{"formula": "Al4AsNP2", "sg": "P3m1", "xc": "PET-MAD-S 1.6 (machine-learned potential)", "volume [Å³/atom]": 18.4}
{"formula": "BiSbO4", "sg": "I41/amd", "case": "on the lattice of BiVO4", "xc": "r2SCAN", "hole mass (harmonic mean over directions) [m_e]": 0.714, "shear modulus (Hill average) [GPa]": 29.15, "Young's modulus (Hill average) [GPa]": 83.18, "elastic constant C11 [GPa]": 302.7, "elastic constant C12 [GPa]": 97.06}
{"formula": "BeHg2Te3", "sg": "P-3m1", "xc": "HSE06", "volume [Å³/atom]": 24.9}
{"formula": "Pb2Ti5Zn", "sg": "I4/mmm", "xc": "r2SCAN", "density of states within about 0.2 eV of the Fermi level [states/eV per atom]": 1.128}
{"formula": "pyrochlore Lu2O7Pt2", "xc": "mTASK", "median energy of the optical transitions [eV]": 6.172}
{"formula": "Cd3S2Te3Zn2", "sg": "Imm2", "xc": "PBEsol+SOC", "calculated smallest direct gap [eV]": 0.393}
{"formula": "Sr2Au6Sn", "sg": "Fm-3m", "xc": "PET-MAD-S 1.6 (machine-learned potential)", "formation energy [eV/atom]": -0.56}
{"formula": "Hg3S4Te2Zn3", "sg": "P3m1", "xc": "BEEF-vdW", "formation energy [eV/atom]": -0.31}
{"formula": "Na8SF6", "sg": "R-3", "xc": "r2SCAN", "density [g/cm³]": 2.381, "mean distance to the nearest neighbour [Å]": 2.228, "lattice constant a [Å]": 9.559, "lattice constant c [Å]": 8.724, "mean distance from the Na site to its first shell of neighbours [Å]": 2.334}
{"formula": "post-aragonite calcium carbonate", "sg": "Pmmn", "case": "at 6 GPa", "xc": "AM05", "remark": "doubtful", "mean electron effective mass [m_e]": 1.81}
{"formula": "MnNi4Pd3", "sg": "Immm", "case": "on the lattice of MnPd3Cu4", "xc": "PBEsol", "density of states within about 0.2 eV of the Fermi level [states/eV per atom]": 1.233, "spin polarisation near the Fermi level [%]": -69.71, "largest spin moment on one atom [μB]": 3.741}
{"formula": "MnO6SrTe", "sg": "P312", "xc": "r2SCAN", "net magnetic moment [μB/atom]": 0.33}
{"formula": "CO6Si2", "sg": "C222", "xc": "MACE-MPA-0 (machine-learned potential)", "lowest optical phonon at the zone centre (negative if imaginary) [cm⁻¹]": -158.4}
{"formula": "BiCl6Sc", "sg": "R-3", "xc": "PET-OMat-S+D3(BJ) (machine-learned potential)", "volume [Å³/atom]": 25.9}
{"formula": "B2 MnNi", "xc": "PBEsol", "volume [Å³/atom]": 11.8, "measured": "volume 13.23 Å³/atom (diffraction)"}
{"formula": "Co7Ni3", "sg": "C2/m", "xc": "PBEsol", "density of states within about 0.2 eV of the Fermi level [states/eV per atom]": 1.054, "spin polarisation near the Fermi level [%]": -70.05, "largest spin moment on one atom [μB]": 1.655}